We ran revPBE on PdAg (P3m1) (2 + 2 superlattice) (remark: doubtful) and found that its near-Fermi-level density of states (DOS, window half-width ≈ 0.4 eV) is 0.726 states/eV per atom.

When WGeSi (I4mm) is calculated with DFT-PBE, the near-Fermi-level density of states (DOS, window half-width ≈ 0.4 eV) is 0.210 states/eV per atom.

We ran DFT (LDA) on bcc Fe (Im-3m) and found that its near-Fermi-level density of states (DOS, window half-width ≈ 0.4 eV) is 0.952 states/eV per atom, its degree of spin polarisation around EF is 34.18 % and its largest single-site spin moment (m_max) is 2.125 μB. In experiments on Fe (Im-3m), the ordered moment is 2.2 μB (for Fe, neutron scattering).

We ran DFT-PBE on PdPtGeSi (Pm) (1 + 1 superlattice) and found that its near-Fermi-level density of states (DOS, window half-width ≈ 0.4 eV) is 0.259 states/eV per atom.

We ran DFT-PBEsol on Ni2PtPdGe4 (Pm) (2 + 2 superlattice) and found that its near-Fermi-level density of states (DOS, window half-width ≈ 0.4 eV) is 0.315 states/eV per atom.

When TaTiN (Cmmm) is calculated with DFT-PBE, the near-Fermi-level density of states (DOS, window half-width ≈ 0.4 eV) is 0.562 states/eV per atom.

When AlCuPt2 (P4/mmm) is calculated with DFT (LDA), the near-Fermi-level density of states (DOS, window half-width ≈ 0.4 eV) is 0.199 states/eV per atom.

When TiMo2RuC2 (Imm2) is calculated with rev-vdW-DF2, the near-Fermi-level density of states (DOS, window half-width ≈ 0.4 eV) is 0.552 states/eV per atom.

When Al4V2ScHfSb4 (C222) (2 + 2 superlattice) is calculated with DFT-PBEsol, the near-Fermi-level density of states (DOS, window half-width ≈ 0.4 eV) is 0.537 states/eV per atom.

When MoWSi2C4 (P3m1) (2 + 2 superlattice) is calculated with DFT-PBE, the near-Fermi-level density of states (DOS, window half-width ≈ 0.4 eV) is 0.421 states/eV per atom.

We ran DFT-PBE on SnZrSe4 (Cmmm) and found that its near-Fermi-level density of states (DOS, window half-width ≈ 0.4 eV) is 0.245 states/eV per atom.

We ran DFT (LDA) on Ni4GaGeAl2 (P4/mmm) (2 + 2 superlattice) and found that its near-Fermi-level density of states (DOS, window half-width ≈ 0.4 eV) is 0.390 states/eV per atom.